Computed values

crystal; space group; case; theory; remark; result; experiment
cubic Sn3Si5; P-43m; -; LDA; -; "hole mass (harmonic mean over directions) 0.166 m_e; shear modulus (Hill average) 43.94 GPa; Young's modulus (Hill average) 109.3 GPa; elastic constant C11 113.6 GPa; elastic constant C12 49.58 GPa"; -
trigonal ScInAl2O6; P-3m1; -; PBE; -; "hole mass (harmonic mean over directions) 1.598 m_e; shear modulus (Hill average) 94.21 GPa; Young's modulus (Hill average) 242.2 GPa; elastic constant C11 294.3 GPa; elastic constant C12 135.7 GPa"; -
tetragonal LaSi2NbO8; I-4m2; -; PBE; doubtful; hole mass (harmonic mean over directions) 1.417 m_e; -
NaScZr2O6; I-42m; -; PW91; -; hole mass (harmonic mean over directions) 1.287 m_e; -
ZnHgBr4; -; nanosheet, strained +1.2% along both in-plane axes; PBE; -; "hole mass (harmonic mean over directions) 0.919 m_e; energy relative to the unstrained cell 1.603 meV/atom; mean in-plane stress, positive in tension 0.459 N/m"; -
orthorhombic AsTaO4; Cmmm; external pressure of 4.5 GPa; PBEsol; -; hole mass (harmonic mean over directions) 1.647 m_e; -
orthorhombic Li2TaNbO6; Pmm2; -; PBEsol; doubtful; hole mass (harmonic mean over directions) 1.681 m_e; -
orthorhombic Al3PAs2; Cmc21; -; RPBE; -; hole mass (harmonic mean over directions) 0.361 m_e; -
trigonal HgTe; P3221; (0001) plane strained biaxially by +2%; PBE; -; "hole mass (harmonic mean over directions) 0.756 m_e; energy relative to the unstrained cell 1.056 meV/atom; mean in-plane stress, positive in tension 0.244 GPa"; unstrained HgTe (F-43m): hole mass = 0.5 m_e
trigonal SnSi5C6; P3m1; -; r2SCAN+SOC; -; hole mass (harmonic mean over directions) 0.746 m_e; -
orthorhombic Cd4ZnTe5; Imm2; (001) plane strained biaxially by -1.5%; PBE; -; "hole mass (harmonic mean over directions) 0.144 m_e; energy relative to the unstrained cell 2.079 meV/atom; mean in-plane stress, positive in tension -0.646 GPa"; -
cubic CaTiO3; Pm-3m; -; PBEsol; doubtful; hole mass (harmonic mean over directions) 1.120 m_e; -
WMoS3Se; -; nanosheet, uniaxially strained in-plane by +1.6%, normal to a shortest lattice vector, remaining dimensions unchanged; PBEsol; doubtful; hole mass (harmonic mean over directions) 0.495 m_e; -
monoclinic Cd2YNbO6; Cc; at the lattice parameters of Mg2YNbO6; PBE; doubtful; hole mass (harmonic mean over directions) 3.584 m_e; -
orthorhombic SrHfO3; Imma; (001) plane strained biaxially by +3%; PBEsol; doubtful; hole mass (harmonic mean over directions) 2.194 m_e; -
trigonal CaMg2Bi2; P-3m1; -; PBE+D3; -; hole mass (harmonic mean over directions) 0.099 m_e; hole mass = 0.46 m_e (single crystal, density-of-states mass from room-temperature Seebeck and Hall data)